Simulation summary

triclinic KC₃O₅N₄H (P1̄) by DFT (r2SCAN) => highest phonon frequency 3247 cm-1, highest longitudinal phonon frequency at gamma 3247 cm-1, mean phonon frequency 720 cm-1, Debye temperature of the mean phonon frequency 1382 K, widest phonon gap 1668 cm-1, zero point energy 133.9 meV/atom
orthorhombic lithium orthothiostannate (Pnma) by DFT (r2SCAN) => highest phonon frequency 475 cm-1, highest longitudinal phonon frequency at gamma 475 cm-1, mean phonon frequency 241 cm-1, Debye temperature of the mean phonon frequency 462 K, widest phonon gap 0 cm-1, zero point energy 44.8 meV/atom
rhombohedral HgAsP (R3m) by r2SCAN+rVV10 => highest phonon frequency 427 cm-1, mean phonon frequency 157 cm-1, Debye temperature of the mean phonon frequency 302 K, widest phonon gap 142 cm-1, zero point energy 29.3 meV/atom, isochoric specific heat at 298 K 0.226 J/(g K)
monoclinic KNiTc₂O₈ (C2/m) by r2SCAN+U (remark: has imaginary modes; may be too low, without LO-TO splitting) => highest phonon frequency 938 cm-1
rhombohedral SrLaAsSe (R3m) by r2SCAN+rVV10 => highest phonon frequency 210 cm-1, highest longitudinal phonon frequency at gamma 210 cm-1, mean phonon frequency 122 cm-1, Debye temperature of the mean phonon frequency 234 K, widest phonon gap 0 cm-1, zero point energy 22.7 meV/atom
spinel MnSc₂S₄ by DFT (r2SCAN) => highest phonon frequency 390 cm-1, highest longitudinal phonon frequency at gamma 388 cm-1, mean phonon frequency 220 cm-1, Debye temperature of the mean phonon frequency 422 K, widest phonon gap 0 cm-1, zero point energy 40.9 meV/atom
cubic PtAg₃ (Pm3̄m) by DFT (r2SCAN) => highest phonon frequency 186 cm-1, mean phonon frequency 114 cm-1, Debye temperature of the mean phonon frequency 219 K, widest phonon gap 0 cm-1, zero point energy 21.3 meV/atom, isochoric specific heat at 298 K 0.187 J/(g K)
monoclinic lutetium metaphosphate (Cc) by DFT (r2SCAN) => highest phonon frequency 1332 cm-1, highest longitudinal phonon frequency at gamma 1332 cm-1, mean phonon frequency 524 cm-1, Debye temperature of the mean phonon frequency 1005 K, widest phonon gap 156 cm-1, zero point energy 97.4 meV/atom
ZnMnAl4Se8 (P-4) by r2SCAN+rVV10 => highest phonon frequency 401 cm-1, highest longitudinal phonon frequency at gamma 398 cm-1, mean phonon frequency 197 cm-1, Debye temperature of the mean phonon frequency 379 K, widest phonon gap 79 cm-1, zero point energy 36.7 meV/atom
trigonal SrRhRuO₆ (P312) by DFT (r2SCAN) (remark: may be too low, without LO-TO splitting) => highest phonon frequency 654 cm-1
BaBe(PO4)F (Cc) by DFT (r2SCAN) => highest phonon frequency 1155 cm-1, highest longitudinal phonon frequency at gamma 1155 cm-1, mean phonon frequency 478 cm-1, Debye temperature of the mean phonon frequency 918 K, widest phonon gap 157 cm-1, zero point energy 89.0 meV/atom
orthorhombic YNiGe₃ (Cmmm) by DFT (r2SCAN) => highest phonon frequency 310 cm-1, mean phonon frequency 169 cm-1, Debye temperature of the mean phonon frequency 324 K, widest phonon gap 0 cm-1, zero point energy 31.4 meV/atom, isochoric specific heat at 298 K 0.320 J/(g K) [experiment: Debye temperature = 236 K (from the heat capacity, on a single crystal)]
inverse spinel nickel gallate (P4₁22) by r2SCAN+U => highest phonon frequency 732 cm-1, mean phonon frequency 382 cm-1, Debye temperature of the mean phonon frequency 733 K, widest phonon gap 15 cm-1, zero point energy 71.1 meV/atom, isochoric specific heat at 298 K 0.496 J/(g K)
cubic La₆Ni₆P₁₇ (I4̄3m) by DFT (r2SCAN) => highest phonon frequency 434 cm-1, mean phonon frequency 239 cm-1, Debye temperature of the mean phonon frequency 458 K, widest phonon gap 19 cm-1, zero point energy 44.4 meV/atom, isochoric specific heat at 298 K 0.371 J/(g K) [experiment: Debye temperature = 380 K (polycrystal, calorimetric, adiabatic calorimetry)]
Ba4Ir3NbO12 (R-3m) by DFT (r2SCAN) (remark: may be too low, without LO-TO splitting) => highest phonon frequency 796 cm-1
monoclinic Co₂P₅O₁₅ (P2/c) by r2SCAN+U (remark: may be too low, without LO-TO splitting) => highest phonon frequency 1264 cm-1